Task: estimate the AM05 result for cubic Fe4C [P-43m].
Answer: electronic density of states near the Fermi level (within about 0.2 eV) 1.008 states/eV per atom, DOS spin polarization near E_F -62.64 % and maximum site-projected spin moment 2.109 μB

Task: estimate the optB88-vdW result for ReSSe [R3m].
Answer: single-crystal elastic constant C13 34.98 GPa, single-crystal elastic constant C33 55.24 GPa, single-crystal elastic constant C44 8.46 GPa and Poisson's ratio (Voigt–Reuss–Hill average) 0.329

Q: What does vdW-DF2 give for Cu3Au-type TaIr3?
A: The V/N is 16.2 A^3/atom.
Experimentally, TaIr3 (Pm-3m) has a volume of 14.67 Å³/atom (diffraction).

Task: estimate the LDA result for hexagonal GaBP2 [P-6m2] (remark: without LO-TO splitting).
Answer: highest optical phonon frequency at Γ 634 1/cm

Q: What does PET-MAD-S 1.6 (machine-learned potential) give for tetragonal LaSc2S4Br [P4/mmm]?
A: The V/N is 29.7 A^3/atom.

Task: estimate the HSE06@PBE result for rhombohedral Na2TaNbO6 [R-3].
Answer: theoretical minimum direct energy gap 4.137 eV

Q: What does PET-OMat-S (machine-learned potential) give for monoclinic Sn5Ge4Si [Cm]?
A: The lowest ω_opt(Γ) (< 0 if imaginary) is 40.65 1/cm.

Task: estimate the GGA-PBEsol result for trigonal Mg3CdZn2Te6 [P3m1].
Answer: conduction-band effective mass 0.11 m_e

Task: estimate the r²SCAN result for TiSiO4 [F-43m].
Answer: V/N 20.6 A^3/atom

Task: estimate the HSE06@PBE result for rhombohedral K2CdSe2O6 [R-3m] (+1% biaxial strain in the (0001) plane, other dimensions held).
Answer: theoretical bandgap energy 4.89 eV
Measurements on unstrained K2CdSe2O6 (R-3m) find a band gap of 4.77 eV (powder, UV-vis diffuse reflectance).

Q: What does GGA-PBEsol give for Ba2LaNbO6 [C2/m] (-0.8% biaxial strain in the (010) plane) (remark: doubtful)?
A: The harmonic average of the effective mass of holes over crystal directions is 1.447 m_e.

Q: What does GGA-PBE give for Sc3TiN4 [Pm-3m] (-0.75% biaxial strain in the (110) plane)?
A: The mass density is 4.572 g cm⁻³, the nearest-neighbor distance averaged over all atoms is 2.205 Å, the shortest Sc–neighbor distance in the first coordination shell is 2.205 Å, the longest Sc–X distance (X = first-shell neighbor) is 2.217 Å and the ε_zz (z normal to the (110) plane) is 0.368 %.

Task: estimate the MACE-MPA-0 (machine-learned potential) result for NbCu [P63/mmc].
Answer: V/N 16.9 A^3/atom

Task: estimate the LDA result for monoclinic Fe3Co2Ni [P2/m] (-1% biaxial strain in the (100) plane).
Answer: net magnetization 2.04 Bohr magnetons per atom

Task: estimate the MACE-MPA-0 (machine-learned potential) result for cubic Laves phase NaAu2.
Answer: formation energy -0.37 eV atom⁻¹

Task: estimate the PBE+U result for hexagonal K3NiSi2O7 [P63/mmc].
Answer: cell length a 5.638 Å and lattice parameter c 13.90 Å